DFT results

[DFT (LDA)] Ga5Ba (No. 191): cell volume per atom = 21.2 Å³ per atom
[DFT (LDA)] ZrSSe (No. 8) (remark: doubtful: it includes the strain energy of another functional's geometry): heat of formation = -1.57 eV atom⁻¹
[DFT-r2SCAN] HgSe, (110) film, about 9 Å thick: theoretical smallest direct gap = 0.803 eV
[DFT (LDA)] AlB2-type YB2: mean density of states in a window of roughly ±0.4 eV centred on E_F = 0.350 states/eV per atom
[DFT-PBE] TiHfBN (No. 160), Na at the Hf position, 1 in every 7 substituted: mean density of states in a window of roughly ±0.4 eV centred on E_F = 0.313 states/eV per atom
[DFT (LDA)] ZnTe (F-43m), (110) surface, 6.6 Å film: theoretical smallest direct gap = 2.002 eV [measured: bulk ZnTe (F-43m): band gap 2.26 eV (bulk)]
[PET-MAD-S 1.6 (machine-learned potential)] TaGe2 (No. 153), neutral Ta on the Ge site, Ge-rich limit, 27-atom supercell: defect formation enthalpy ΔH_f = 1.59 eV
[DFT (LDA)] MoCu2Al (P4/mmm), (110) surface, 7.9 Å film: mean density of states in a window of roughly ±0.2 eV centred on E_F = 0.480 states/eV per atom
[DFT (LDA)] MoWS2Te2 (No. 6): mean density of states in a window of roughly ±0.4 eV centred on E_F = 0.309 states/eV per atom
[DFT-PBEsol] MoSi2-type Ni2Ta: lattice constant a = 3.135 angstrom, lattice constant c = 7.795 angstrom, ρ_calc = 12.93 g cm⁻³, average nearest-neighbor distance = 2.569 angstrom, shortest interatomic distance = 2.569 angstrom [measured: a = 3.154, c = 7.905 Å (diffraction)]
[DFT-r2SCAN] InGaAl3Sb5 (Cm): average nearest-neighbor distance around Ga (CN = 4) = 2.668 angstrom, average nearest-neighbor distance around In (CN = 4) = 2.812 angstrom
[WC] NbTi3C2 (No. 44), Ta at the Ti position (site 2 of 3), 16.7% Ta-doped: mean density of states in a window of roughly ±0.4 eV centred on E_F = 0.672 states/eV per atom
[DFT (LDA)] Sn5Si3 (No. 215): cell volume per atom = 27.5 Å³ per atom
[DFT-r2SCAN] RuGe (No. 221): cell volume per atom = 13.7 Å³ per atom
[DFT-r2SCAN] TiGeSi, (010) film, about 9 Å thick (on the ordered crystal's own axes): vacuum work function = 3.76 eV
[Stillinger-Weber (force field)] HgZn3S4 (No. 215): mixing energy relative to HgS and ZnS in the F-43m structure = 9.134 meV per atom
[revPBE+D3(BJ)] Cd2HgTe3 (P3m1), Ga substituting for Cd (site 2 of 2), 25% Ga: theoretical occupied-unoccupied gap = 0.000 eV
[DFT-PBEsol] TiZrHf2N4 (No. 47), C at the N position (next to 4 Hf and 2 Ti), 6.25% C-doped: lattice constant a = 3.149 angstrom, b-axis length = 4.457 angstrom, lattice constant c = 6.299 angstrom, ⟨d⟩ from the doped site to its 6 NNs = 2.188 angstrom, change in cell volume per atom = 0.504 %
[r2SCAN+D4] (11-20)-oriented Al3In2Sb5 surface (No. 160), thickness t = 8.9 Å (remark: doubtful: it includes the strain energy of another functional's geometry): surface formation energy = 0.61 J/m2
[DFT (LDA)] WMo3Se8 (Pmm2), Fe substituting for Mo (site 2 of 3), 1 in 6: theoretical occupied-unoccupied gap = 0.000 eV
[MACE-MPA-0 (machine-learned potential)] AuIn2 (Fm-3m), Pt substituting for Au, 1 in 8: substitutional energy = -0.79 eV
[DFT (LDA)] LaGa2 (P6/mmm), neutral Ga vacancy, 24-atom cell, Ga-rich (remark: doubtful: it includes the strain energy of another functional's geometry): defect formation enthalpy ΔH_f = 2.24 eV
[r2SCAN+D3(BJ)-ATM] Ti3VSi2C2 (P3m1), neutral Ti vacancy (site 2 of 3), 32-atom cell, from the pure elements (remark: doubtful): defect formation enthalpy ΔH_f = 5.17 eV
[DFT-r2SCAN] C14 Mg2Ca, neutral Ca on the Mg site (12-fold site), supercell size: 36 atoms: average outward displacement of the defect's nearest neighbors = 0.093 angstrom, largest host-atom relaxation distance = 0.126 angstrom